Li5Pt2Ge4 (P-3m1, No. 164) was studied in r2SCAN meta-GGA, where its mean atomic volume equals 15.3 A^3/atom.
Within r2SCAN meta-GGA, KLuMo2O8 (Pbcn) is found to have a bulk modulus K of 38 GPa.
Within GGA-PBEsol, Mg2Cu3Zn (P63/mmc, No. 194) is found to have a bulk modulus K of 99 GPa.
Within HSE06 hybrid DFT, Ge2SeS (R3m) is found to have a ΔEf of -0.16 eV atom⁻¹.
CaAl2Si2 (P-3m1) was studied in r2SCAN meta-GGA, where its ΔEf equals -0.36 eV atom⁻¹.
Within r2SCAN meta-GGA, a Pd7Au2O10(001) slab (P-1, No. 2) is found to have a work function Φ of 6.39 eV.
a Ge5Te6(111) slab (Cc, No. 9) was studied in r2SCAN meta-GGA (remark: may be polar), where its specific surface energy equals 0.17 J/m2.
YTaB4 (Pbam, No. 55) was studied in r2SCAN meta-GGA, where its bulk modulus K equals 216 GPa.
a BaGa2Si4(112) slab (Cmc21, No. 36) was studied in r2SCAN meta-GGA, where its specific surface energy equals 0.99 J/m2.
Within r2SCAN meta-GGA, Ba3Ni2Ge2H3F (Imm2, No. 44) is found to have a plasma frequency anisotropy ωp,mid/ωp,min of 11.8.
Within r2SCAN meta-GGA, Y4ZrRu2N (C2/c, No. 15) is found to have a ΔEf of -0.73 eV atom⁻¹.
B3 lithium chloride was studied in r2SCAN meta-GGA, where its mean atomic volume equals 20.4 A^3/atom. In the lab, LiCl (Fm-3m) shows a volume of 17.00 Å³/atom (diffraction).